Calculated properties

CsPbCl2Br in P4/mmm, -2.4% (100) biaxial strain | PET-OMAD-S+D3(BJ) (machine-learned potential) | atomic volume 34.2 Å^3/atom
V4OsSb2 in I4/mcm | DFT (PBE) | maximum local spin moment 0.680 μ_B
CoPdNi2Ge4 in Pm, +0.75% [100] uniaxial strain | DFT (PBEsol) | atomic volume 13.7 Å^3/atom
HfSi3C2Ge2 in P3m1 | DFT (PBEsol) (remark: doubtful) | mean density of states in a window of roughly ±0.2 eV centred on E_F 0.126 states/eV per atom
InGa2AlSb4 in Pmm2, (100)-plane biaxial strain: -2.25%, cell clamped out of plane | DFT (PBEsol) | E_strain 12.48 meV per atom | mean in-plane normal stress in the tension-positive convention -3.019 GPa
cubic double perovskite Sr2MnMoO6 in Fm-3m | LDA+U | maximum local spin moment 4.493 μ_B; vs expt.: Sr2MnMoO6 (P21/c): ordered moment 4.17 μB (for Mn, 1.8 K, neutron powder diffraction)
ThZn2 in P6/mmm, +2.4% [1-100]/[11-20] shear strain | r2SCAN meta-GGA (remark: doubtful) | mean Fermi velocity ⟨v_F⟩ 3.440 10⁵ m/s
SnGeSeTe in R3m, +1.12% [0001]/[1-100] shear strain | DFT (PBEsol) (remark: doubtful) | hole effective mass (harmonic mean over directions) 0.158 m₀
Cs2Rb2Cl3Br in P4mm, +0.8% (100) biaxial strain | DFT (PBE) | atomic volume 36.2 Å^3/atom
Rb2PdC2 in P-3m1 | DFT-LDA | bulk modulus 41 GPa
CoZnO2 in P3m1, -1% biaxial strain in the (0001) plane | PET-OMat-S (machine-learned potential) (remark: not the ground state) | E_strain 1.686 meV per atom | mean in-plane normal stress in the tension-positive convention -2.094 GPa
AuNiSn2 in P-6m2, -3.6% biaxial strain in the (0001) plane, other dimensions held | DFT (PBE) | mean density of states in a window of roughly ±0.2 eV centred on E_F 0.360 states/eV per atom | E_strain 37.96 meV per atom | mean in-plane normal stress in the tension-positive convention -9.114 GPa